Experimentally, Ti3O5 (Cmcm) has a volume of 10.77 Å³/atom (diffraction). With r2SCAN+U, we obtain for monoclinic Ti3O5 [Cc, No. 9] a mean atomic volume of 10.9 Å³ per atom.
In the lab, KNbSe2 (P63/mmc) shows a volume of 22.34 Å³/atom (diffraction). Calculations on KNbSe2 [P63/mmc] with r2SCAN+rVV10 yield a mean atomic volume of 22.5 Å³ per atom.
Calculations on GeSiC2 [P3m1] with r2SCAN yield a mean atomic volume of 11.1 Å³ per atom.
With r2SCAN, we obtain for NaCoAs [P4/nmm] a mean atomic volume of 17.4 Å³ per atom.
With r2SCAN, we obtain for Li4Al3NbO8 [P3m1] a mean atomic volume of 8.5 Å³ per atom.
Calculations on hexagonal ZrTa4N6 [P6322, No. 182] with r2SCAN yield a mean atomic volume of 11.3 Å³ per atom.
Calculations on tetragonal Pd5AgHg2 [I4/mmm, No. 139] with r2SCAN yield a mean atomic volume of 16.4 Å³ per atom.
With r2SCAN, we obtain for rhombohedral Cs4HgGa12Sb6P4 [R3, No. 146] a mean atomic volume of 26.6 Å³ per atom.
Calculations on rhombohedral SnGeTe2 [R3m, No. 160] with r2SCAN+rVV10 yield a mean atomic volume of 29.7 Å³ per atom.
With r2SCAN, we obtain for trigonal Ra2SiO4 [P-3m1, No. 164] a mean atomic volume of 18.3 Å³ per atom.
With r2SCAN+U, we obtain for orthorhombic SrCu2Ge2O7 [Pnma, No. 62] a mean atomic volume of 13.1 Å³ per atom.
Calculations on orthorhombic Cs5SnP3 [Pnma, No. 62] with r2SCAN yield a mean atomic volume of 40.0 Å³ per atom.
Calculations on cubic PbGa4S4 [Pa-3, No. 205] with HSEsol yield a mean atomic volume of 22.2 Å³ per atom.
With r2SCAN, we obtain for triclinic Sm2B4O9 [P-1, No. 2] a mean atomic volume of 9.6 Å³ per atom.
Calculations on tetragonal CaSnSe2 [I41/amd, No. 141] with HSE06 yield a mean atomic volume of 27.0 Å³ per atom.
With r2SCAN, we obtain for orthorhombic LaTiN2 [Pmmn, No. 59] a mean atomic volume of 14.0 Å³ per atom.
In experiments on CaBr2 (Pnnm), the volume is 32.74 Å³/atom (diffraction). Calculations on orthorhombic CaBr2 with HSE06 yield a mean atomic volume of 33.7 Å³ per atom.
Calculations on tetragonal BaZrN2 [P4/nmm, No. 129] with B3LYP yield a mean atomic volume of 18.7 Å³ per atom.
With HSE06, we obtain for monoclinic Li2NiGeO4 [C2/m, No. 12] a mean atomic volume of 8.7 Å³ per atom.
With r2SCAN+U, we obtain for monoclinic Cr2TiO7 [C2, No. 5] a mean atomic volume of 13.9 Å³ per atom.
Experimentally, Pb3O2Br2 (Pnma) has a volume of 25.20 Å³/atom (diffraction). Calculations on orthorhombic Pb3O2Br2 [Pnma, No. 62] with r2SCAN+rVV10 yield a mean atomic volume of 25.1 Å³ per atom.
With r2SCANh, we obtain for GaSi4As [P212121] a mean atomic volume of 21.6 Å³ per atom.
With r2SCAN+rVV10, we obtain for tetragonal NaLiCuAsS4 [I-4, No. 82] a mean atomic volume of 20.3 Å³ per atom.
With HSE06, we obtain for ZnGe2O5 [Pmma] a mean atomic volume of 13.1 Å³ per atom.